{"compound": "hilgardite-1A (Ca₂H₂B₅O₁₀Cl)", "space_group": "P1", "system": "neutral O monovacancy (site 5 of 10), 40-atom cell, from the pure elements", "method": "r²SCAN", "E_f [eV]": 6.35}
{"compound": "Pd4Te", "space_group": "P-421c", "system": "(001) surface, 5.7 Å film", "method": "HSE06", "remark": "doubtful: it includes the strain energy of another functional's geometry", "surface energy σ [J m⁻²]": 1.20}
{"compound": "(010)-oriented monoclinic La₄Br₅Cl surface", "space_group": "C2/m", "system": "4.0 Å film", "method": "TM", "conduction band minimum below the vacuum level [eV]": 2.29}
{"compound": "Zn4Al3", "space_group": "P63/m", "system": "(0001) surface, 11.5 Å film", "method": "LDA", "theoretical energy gap [eV]": 0.00}
{"compound": "HfPt4Se9Te", "space_group": "P3m1", "system": "neutral Pt vacancy (site 2 of 4), 45-atom cell", "method": "HISS", "near-Fermi-level density of states (DOS, window half-width ≈ 0.4 eV) [states/eV per atom]": 0.201}
{"compound": "monoclinic FeRbSe₂", "space_group": "C2/c", "system": "neutral Rb monovacancy, 32-atom cell", "method": "HSE06", "theoretical largest energy gap near the Fermi level [eV]": 1.784, "theoretical E_gap (HOMO-LUMO) [eV]": 0.000}
{"compound": "tetragonal CuRbCl₃", "space_group": "I4/mcm", "method": "PET-OMat-S (machine-learned potential)", "volume [A^3/atom]": 26.0, "measured": "CuRbCl3 (Pbcn): volume 25.63 Å³/atom (diffraction)"}
{"compound": "K5AuP2", "space_group": "R-3m", "method": "HISS+SOC", "theoretical energy gap [eV]": 2.11}
{"compound": "(010)-oriented monoclinic HfCu₂S₃ surface", "space_group": "P2₁/m", "system": "5.5 Å film", "method": "PBEsol", "VBM depth below vacuum [eV]": 5.04}
{"compound": "trigonal Mg₂SrF₆", "space_group": "P3̄1m", "method": "PBEsol", "static relative permittivity": 6.2}
{"compound": "Mn₅Ge", "system": "(100) surface slab, about 7 Å thick, with Cu for the outermost Mn", "method": "HSE06", "near-Fermi-level density of states (DOS, window half-width ≈ 0.2 eV) [states/eV per atom]": 0.381, "spin polarization near the Fermi level [%]": -19.77, "largest local magnetic moment (spin contribution) [μ_B]": 4.278}
{"compound": "rhombohedral AlCrIn₂O₆", "space_group": "R3", "method": "DD-RSH-CAM", "theoretical energy gap [eV]": 4.93}
{"compound": "tetragonal NiRhCa₂Ge₂", "space_group": "P4̄m2", "system": "neutral Ni monovacancy, 24-atom cell, from the pure elements", "method": "r2SCAN+rVV10", "E_f [eV]": 0.82}
{"compound": "trigonal GeSi₃C₃Sn", "space_group": "P3m1", "method": "r²SCAN", "near-Fermi-level density of states (DOS, window half-width ≈ 0.4 eV) [states/eV per atom]": 0.116}
{"compound": "orthorhombic SnAg₂Se₃", "space_group": "Fdd2", "method": "optB86b-vdW", "remark": "doubtful: the k-points may have missed a band edge, or a crossing of bands", "theoretical E_gap (HOMO-LUMO) [eV]": 0.037}
{"compound": "triclinic ReAgKBrCl₅", "space_group": "P1", "method": "MACE-MPA-0 (machine-learned potential)", "polycrystalline transverse sound velocity [km s⁻¹]": 0.889, "elastic-constant Debye temperature T_D [K]": 94.72}